DFT results

1. Ti2Co3Si (P63/mmc), Hf substituting for Ti, 1 in 12: r2SCAN+rVV10 (remark: doubtful: it includes the strain energy of another functional's geometry) substitution energy E_sub -0.05 eV
2. SrZnO2 (Pnma), (100) surface, 5.8 Å film: DFT-HSE06 (remark: doubtful: the cells may differ in a second way, such as a distortion that only some of them made, so their differences needn't come from the stated change) calculated direct band gap 2.982 eV [measured: SrZnO2 (Pnma): band gap 3.95 eV (nanostructure, optical absorption edge)]
3. ordered CdS0.2Se0.6Te0.2 (R3m, #160), (11-20) surface plane, 8.6 Å film: DFT-r2SCAN calculated energy gap 1.76 eV
4. CuS7SiY3 (P63, #173), As on the S site (As_S) (site 2 of 3), 1 in 14: r2SCAN+rVV10 total spin moment m_s of the cell 1 Bohr magnetons, largest local magnetic moment (spin contribution) 0.254 Bohr magnetons
5. Hf2O9Pb3Sn (P3m1, #156), N on the O site (N_O) (site 2 of 3), 1 in 18: DFT-r2SCAN substitution energy E_sub 5.27 eV
6. CoMg (Fd-3m, #227), neutral N interstitial (N_i), 24-atom cell: HSE12s (remark: doubtful) total spin moment m_s of the cell 22.23 Bohr magnetons
7. GaInTe3 (P21/c, #14): DFT-PBEsol calculated widest gap in the density of states around E_F 0.549 eV, calculated electronic gap between occupied and empty levels 0.549 eV
8. Sb4Se3 (R-3m, #166): rev-vdW-DF2 formation energy per atom -0.19 eV atom⁻¹
9. O6ReW (Amm2, #38), two-dimensional structure, 1 layer: r2SCAN+rVV10 (remark: doubtful) work function φ 5.93 eV
10. Cu2Mo2NiPt6W (Amm2, #38): r2SCAN+rVV10 mean atomic volume 14.1 Å³ per atom
11. Na2PtSe2 (Cmc21, #36), (100) surface plane, 3.7 Å film: HISS calculated energy gap 2.08 eV
12. Al5CoNiTi (I4mm, #107): rMS-RPBEl (remark: doubtful: it includes the strain energy of another functional's geometry) ΔH_mix relative to TiNi2Al5 (I4/mmm) and TiCo2Al5 (I4/mmm) 4.597 meV/atom
13. N6TaTi2Zr3 (C2/m, #12), (010) surface plane, 4.7 Å film: HISS calculated energy gap 0.00 eV
14. Al4As4Ga3N3 (Imm2, #44), Si on the As site (Si_As) (site 2 of 4), 12.5% Si: DFT-HSE06 (remark: doubtful: the cell isn't fully relaxed) DOS within ~0.4 eV of E_F 0.083 states/eV per atom
15. AlBaCaO6Ru (F-43m, #216): DFT-HSE06 (remark: not the ground state) formation energy per atom -2.33 eV atom⁻¹
16. PRbS3 (Immm, #71), (110) surface plane, 5.4 Å film: DFT (LDA) (remark: doubtful: it includes the strain energy of another functional's geometry) surface energy σ 0.13 J/m2